With rVV10, we obtain for Sb₂S₂Se (space group R3̄m, #166) (under an applied pressure of 4.5 GPa) a mean atomic volume of 24.0 Å³/atom.
With DFT (LDA), we obtain for ordered BeS₀.₅Se₀.₅ (space group P4̄m2, #115) a mean atomic volume of 15.1 Å³/atom.
Calculations on Li2O (space group Fm-3m) with DFT-r2SCAN yield a mean atomic volume of 7.9 Å³/atom. In the lab, Li2O (Fm-3m) shows a volume of 8.26 Å³/atom (diffraction).
Calculations on La3NbO7 (space group Cmcm) with DFT-PBEsol yield a mean atomic volume of 14.6 Å³/atom. Measurements on it find a volume of 15.01 Å³/atom (diffraction).
Calculations on SrMg₂Bi₂ (space group P3̄m1, #164) with DFT (LDA) yield a mean atomic volume of 30.2 Å³/atom.
With DFT-r2SCAN, we obtain for ordered Sn₀.₇₅Ge₀.₂₅O₂ (space group C2/m, #12) a mean atomic volume of 11.4 Å³/atom.
Calculations on LaAu4Pd (space group F-43m) with HISS yield a mean atomic volume of 20.0 Å³/atom.
Calculations on CsMg₄PAs₂ (space group P4/mmm, #123) with DFT-PBEsol yield a mean atomic volume of 25.7 Å³/atom.
With DFT-r2SCAN, we obtain for Ag₂Te₂Se (space group C2/m, #12) a mean atomic volume of 26.4 Å³/atom.
Calculations on InGa₃Al₂As₆ (space group Cm, #8) with PET-OMAD-S (machine-learned potential) yield a mean atomic volume of 23.7 Å³/atom.
With DFT-PBEsol, we obtain for InAl3P2As2 (space group P3m1) a mean atomic volume of 22.8 Å³/atom.
Calculations on SnSbAsO₆ (space group P312, #149) with DFT-r2SCAN yield a mean atomic volume of 13.4 Å³/atom.